Calculated properties

r2SCAN gives Sc3CrO6 [R-3] a formation energy of -3.51 eV per atom. Experiment gives B2Cr (P6/mmm) a bulk modulus of 230 GPa (powder, high-pressure X-ray diffraction). PBE predicts that B2Cr [P63/mmc] has a bulk modulus of 284 GPa. r²SCAN+U+rVV10 predicts that Co10Ge3O16 [R-3m] has a density of 5.99 g/cm³ and an energy above competing phases of -7 meV/atom. Experimentally, O7V4 (P-1) has a formation enthalpy of -635 kcal/mol (298 K). PBE gives O7V4 [R3m] a formation energy of -2.27 eV per atom. r2SCAN predicts that K3O2Pt [C2/m] has a formation energy of -1.09 eV per atom. PBE gives AuGePdTb [Pna21] a volume of 19.5 Å³ per atom. r2SCAN predicts that face-centered cubic K has a net magnetic moment of 0.00 μB per atom. HSE06 gives LaIrSi-type AsBaPt a computed band gap of 0.00 eV. a study of an altermagnet's splitting in HSE06 (with r²SCAN+U+rVV10's k-mesh correction) predicts that Mn3O4 [I41/amd] (remark: from a coarse k-mesh) has a mean altermagnetic splitting in HSE06 of 0.037 eV. r²SCAN+D4 gives As3SeS5I [P-1] a net magnetic moment of 0.00 μB per atom. HSE06 predicts that AcGeNO2 [P21] has a computed least direct gap of 4.23 eV. r²SCAN+rVV10 predicts that Li5BiI2 [P63mc] has a formation energy of -0.95 eV per atom.